DFT results

Crystal	Symmetry	System	Theory	Remark	Result	experiment
Ti3CrCuTe8	R3m	-	SevenNet-l3i5 (machine-learned potential)	-	speed of sound (shear waves, polycrystal) 1.487 km/s; Θ_D (elastic) 165.9 K	-
MgPt8	I4/mmm, tetragonal	Ag_Pt center (next to 1 Mg and 11 Pt), 1 of 24 replaced	SOGGA	doubtful: it includes the strain energy of another functional's geometry	substitutional energy 0.51 eV	-
SrGa2B2O7	R32, rhombohedral	Ge_B center, 1 of 8 replaced	HSE06	-	calculated largest spacing between adjacent energy levels near the Fermi level 2.439 eV; calculated highest occupied to lowest unoccupied eigenvalue gap 2.439 eV; total spin moment m_s of the cell 1 Bohr magnetons; highest spin moment of any atom 0.139 Bohr magnetons	-
EuZn2Sn2	P4/nmm	neutral Eu-on-Zn antisite (5-fold site), 30-atom cell, from the pure elements	PBEsol	-	energy of formation 1.25 eV	-
NaMn3O6 (010) surface	C2/m, monoclinic	film 8.4 angstroms in thickness	MACE-MPA-0 (machine-learned potential)	-	surface energy γ 1.11 J/m^2	-
BaO (barium oxide)	P4_2/mnm, tetragonal	Y_Ba center, 1 of 16 replaced	r2SCAN	doubtful	total spin moment m_s of the cell 0.250 Bohr magnetons; highest spin moment of any atom 0.006 Bohr magnetons	-
ordered ZnSe0.2Te0.8 (010) surface	Cm, monoclinic	film 4.2 angstroms in thickness	PET-MAD-S 1.6 (machine-learned potential)	-	surface energy γ 0.30 J/m^2	-
Ga3SeS2	Cm, monoclinic	2D form, 1 ML	rVV10	doubtful	electron affinity χ 4.24 eV	-
Mo2As3P	P1	-	PBEsol	-	ΔH_f -0.34 eV/atom	-
MgTiNi	P4/nmm	-	LDA	doubtful: it includes the strain energy of another functional's geometry	ΔH_f -0.25 eV/atom	-
KMgCuS2	P-1, triclinic	-	HSE06	-	a-axis lattice constant 7.112 Å; lattice parameter b 5.453 Å; lattice parameter c 6.505 Å	-
TaPt2SSe5	P3m1, trigonal	V_Pt (q = 0) center (next to 3 S and 3 Se), 36 atoms per supercell, pure elements as reference	PET-OMAD-S (machine-learned potential)	doubtful: it includes the strain energy of another functional's geometry	energy of formation 3.71 eV	-
EuCd2Sb2	P-3m1, trigonal	-	PBEsol	-	a-axis lattice constant 4.694 Å; lattice parameter c 7.446 Å; calculated density 7.251 g cm⁻³; mean NN distance 2.938 Å; shortest interatomic distance d_min 2.861 Å	a = 4.703, c = 7.727 Å (trigonal layered, CaAl2Si2 type, single crystal, 300 K, single-crystal X-ray diffraction)
Hf2FePdCu2Al2	Pmm2, orthorhombic	-	r2SCAN	-	a-axis lattice constant 4.376 Å; lattice parameter b 4.378 Å; lattice parameter c 6.270 Å	-
L12 Fe3Pt	Pm-3m, cubic	Ni_Pt center, 1 of 8 replaced	HSE06	doubtful: it includes the strain energy of another functional's geometry	substitutional energy 0.22 eV	-
Li2O	P42/mnm	(001) surface, 18.4 Å film	r2SCAN	-	electron affinity χ 1.41 eV	-
LaCr2P2	I4/mmm, tetragonal	Co_Cr center, 1 of 10 replaced	PBEsol	-	a-axis lattice constant 3.772 Å; lattice parameter c 11.44 Å; average distance from the impurity site to the 4 nearest atoms 2.227 Å; atomic volume change ΔΩ/Ω_0 -0.473 %	-
YScAs	P4/nmm	(101) surface, 10.8 Å film	WC	-	electronic DOS in a window of about ±0.2 eV centered on the Fermi energy 1.253 states/eV per atom	-
RuAsSe	P2_1/c, monoclinic	Br_Se center, 1 of 12 replaced	PBEsol	-	calculated highest occupied to lowest unoccupied eigenvalue gap 0.000 eV	-
Ba2TiMnSe6	-	(10-10)-oriented film, approximately 12 Å thick, with Te on the outermost Se sites	PBEsol	-	mean NN distance 2.638 Å; distance between the outermost atomic planes 10.55 Å; separation between a replacement atom and the closest atom in the rest of the thin film 2.618 Å	-
ZrTi2O6	C2	neutral O vacancy (site 2 of 3), 36-atom cell, from the pure elements	MACE-MPA-0 (machine-learned potential)	-	energy of formation 5.64 eV	-
Zr2AuGe2 (100) surface	P4/mbm, tetragonal	film 13.6 angstroms in thickness	MS1	-	electronic DOS in a window of about ±0.2 eV centered on the Fermi energy 0.541 states/eV per atom	-
K2HOCl	P21/m	(100) surface, 12.1 Å film	r2SCAN	-	surface energy γ 0.23 J/m^2	-
Sc8GaB18	C2/m	close pair	PBEsol	-	electronic DOS in a window of about ±0.4 eV centered on the Fermi energy 0.268 states/eV per atom; E_int of the pair (< 0 for attraction) 0.078 eV	-
Ru4Ni (001) surface	Immm, orthorhombic	film 13.1 angstroms in thickness	HSE06	doubtful: it includes the strain energy of another functional's geometry	surface energy γ 2.81 J/m^2	-
Fe2Co5Ge	Pbam, orthorhombic	-	HSE06	doubtful: it includes the strain energy of another functional's geometry	ΔH_f -0.12 eV/atom	-
CaYSn2	P4/mmm, tetragonal	-	PET-MAD-S 1.6 (machine-learned potential)	-	bulk modulus B_0 48 GPa	-
beta-UNiO4	-	V_Ni (q = 0) center, 24 atoms per supercell, pure elements as reference	TM	doubtful: it includes the strain energy of another functional's geometry	energy of formation 3.01 eV	-
FrPbF3	R3c, rhombohedral	In_Pb center, 1 of 6 replaced	r2SCAN	-	total spin moment m_s of the cell 1 Bohr magnetons; highest spin moment of any atom 0.414 Bohr magnetons	-
CdSnAsSb	Cc, monoclinic	-	r2SCAN	-	Sn–neighbour distance averaged over the 4 closest atoms 2.734 Å	-
YB4 (yttrium tetraboride)	P4/mbm, tetragonal	-	mBEEF	-	electronic DOS in a window of about ±0.4 eV centered on the Fermi energy 0.110 states/eV per atom	-
Mo2GaC	R3m, rhombohedral	-	HSE06	doubtful: it includes the strain energy of another functional's geometry	ΔH_f -0.14 eV/atom	-